| compound | space group | case | functional | remark | result | experimental value |
|---|---|---|---|---|---|---|
| GaAlSb2 | Cm | (010) surface, 5.6 Å film | r2SCAN | - | work function φ 4.43 eV | - |
| ordered WS0.25Se1.75 | P3m1 | tantalum dopant on a tungsten site (Ta_W) (site 3 of 4), on 1 of 12 sublattice sites | MACE-MPA-0+D3(BJ) (machine-learned potential) | - | energy of substitution -0.92 eV | - |
| BeGePAs | R3m | - | r²SCAN+D3(BJ) | - | computed band-gap energy 0.00 eV | - |
| ordered W0.5Mo0.5O3 | Amm2 | 2D form, 2 monolayers | rev-vdW-DF2 | - | mean nearest-neighbor separation 1.810 Å; z_max − z_min of the atomic positions 13.64 Å; average layer spacing d_avg 7.254 Å | - |
| MgGeO3 | R32 | - | LDA | - | electron effective mass 0.31 m_e | - |
| MoSiC2 | P-4m2 | antimony dopant on a molybdenum site (Sb_Mo), on 1 of 8 sublattice sites | LDA | doubtful: it includes the strain energy of another functional's geometry | energy of substitution 0.99 eV | - |
| antiperovskite Y3InC | - | - | PBE0 | doubtful: the k-mesh, or the interpolation on it, may be too coarse | computed widest DOS gap near the Fermi level EF 0.540 eV; computed energy gap between occupied and unoccupied states 0.540 eV | - |
| AlSb | F-43m | (110) surface, 8.7 Å film | PBEsol | - | CBM depth below vacuum 4.19 eV | electron affinity 3.6 eV (single crystal, (110) face, 300 K) |
| Mg14SiBi | Amm2 | neutral magnesium vacancy (V_Mg) (site 5 of 7), 32-atom supercell, referenced to the pure elements | PBE | doubtful | E_form 0.52 eV | - |
| GaInAsSb | P3m1 | - | PET-OMat-S+D3(BJ) (machine-learned potential) | - | volume per atom 28.7 A^3/atom | - |
| CoNiPt2 | I4/mmm | - | PBEsol | - | D(E) averaged from about 0.4 eV below to about 0.4 eV above EF 1.314 states/eV per atom; DOS spin polarization near EF -42.99 %; G_VRH 117.2 GPa; Young's modulus (Voigt–Reuss–Hill average) 304.6 GPa; maximum phonon frequency at Γ (simulation cell) 241.8 cm⁻¹; maximum local spin moment 1.877 μB | - |
| InGa2AlO6 | Cm | - | PBEsol | - | computed band-gap energy 1.82 eV | - |
| tantalum diboride (TaB2) | - | slab model of the (11-20) surface, ca. 9 Å thick, outermost tantalum exchanged for manganese | PBEsol | - | total magnetic moment per atom 0.28 Bohr magnetons per atom | - |
| Ti2CN | R-3m | (11-20) surface, 6.0 Å film | PBEsol | - | surface energy γ 3.46 J/m^2 | - |
| WMoS3Se | Pm | sheet, 2 layers | HSE06 | doubtful | valence band maximum below the vacuum level 6.01 eV | - |
| HfNbCN | R3m | (11-20) surface, film thickness 6.3 Å | r²SCAN+rVV10 | doubtful | D(E) averaged from about 0.2 eV below to about 0.2 eV above EF 0.390 states/eV per atom | - |
| ordered Sc0.5In0.5N | Pmmn | - | PBEsol | - | harmonic mean of the directional hole effective masses 0.572 m_e; G_VRH 114.2 GPa; Young's modulus (Voigt–Reuss–Hill average) 286.4 GPa; ν_VRH 0.254; polycrystalline longitudinal sound velocity 7.269 km/s; transverse acoustic velocity vT in polycrystalline form 4.173 km/s | - |
| TiNbCuAl5 | P4/mmm | tantalum dopant on a niobium site (Ta_Nb), on 1 of 4 sublattice sites | r2SCAN | - | length of lattice vector a 3.798 Å; lattice parameter c 8.559 Å; average distance from the dopant site to its 12 nearest neighbors 2.829 Å; relative change in mean atomic volume -0.007 % | - |
| TaNbAsP | Imm2 | - | LDA | doubtful: it includes the strain energy of another functional's geometry | E_form -0.87 eV atom⁻¹ | - |
| Sn2GeC | P-4m2 | - | r2SCAN | - | D(E) averaged from about 0.4 eV below to about 0.4 eV above EF 0.162 states/eV per atom | - |
| PtNiGe2 | Pmc21 | (010) surface, 6.1 Å film | PBEsol | - | work function φ 4.69 eV | - |
| In4GaSb4As | Imm2 | - | LDA | - | E_form -0.12 eV atom⁻¹ | - |
| anti-La2O3-type Mg3Sb2 | - | neutral antimony vacancy (V_Sb), calculated in a cell of 30 atoms | B3LYP | - | maximum local spin moment 0.022 μB | - |
| 1T-NiTe2 | P-3m1 | - | PBEsol | - | D(E) averaged from about 0.4 eV below to about 0.4 eV above EF 0.517 states/eV per atom | - |
| ordered Si0.5Ge0.5 | Pm | neutral lithium interstitial (Li_i), Si-rich environment, 32 atoms per supercell | PBEsol | - | E_form 0.10 eV | - |
| bcc columbium | - | (110) surface, film thickness 11.7 Å | PBE | - | mean nearest-neighbor separation 2.799 Å; distance between the top and bottom atomic planes of the slab 9.147 Å; shortest interatomic distance d_min 2.783 Å | - |
| GST-124 (GeSb2Te4) | R3m | 2D form, 2 monolayers | rev-vdW-DF2 | - | mean nearest-neighbor separation 2.986 Å; z_max − z_min of the atomic positions 24.98 Å; average layer spacing d_avg 13.90 Å | - |
| Sn2Pt2Se3S5 | - | 2D form | revPBE | doubtful | valence band maximum below the vacuum level 5.50 eV | - |
| NiBiP | Pca2_1 | - | PBEsol | - | D(E) averaged from about 0.4 eV below to about 0.4 eV above EF 0.461 states/eV per atom | - |
| molybdenum(IV) telluride (MoTe2) | P2_1/m | 2D form, 3 monolayers | PBE+D3(BJ) | - | cleaving energy 0.61 J/m^2 | - |
| γ-trisilicon tetranitride | - | gallium dopant on a silicon site (Ga_Si) (4-fold site), on 1 of 12 sublattice sites | LAK | - | computed widest DOS gap near the Fermi level EF 4.334 eV; computed energy gap between occupied and unoccupied states 0.000 eV | undoped Si3N4 (cubic spinel, Fd-3m): band gap 4.8 eV (powder, soft X-ray absorption and emission spectroscopy) |
| Sb2SeTe2 | - | neutral antimony vacancy (V_Sb) (next to 6 Te) in a sheet, calculated in a cell of 35 atoms | HSE06 | - | computed widest DOS gap near the Fermi level EF 1.062 eV; computed energy gap between occupied and unoccupied states 0.153 eV; maximum local spin moment 0.227 μB | - |